{"formula": "MgZnO2", "sg": "P4/mmm", "xc": "rSCAN", "calculated Eg^dir [eV]": 3.260, "experimental value": "MgZnO2 (alloy, P63mc): band gap 4.5 eV (film)"}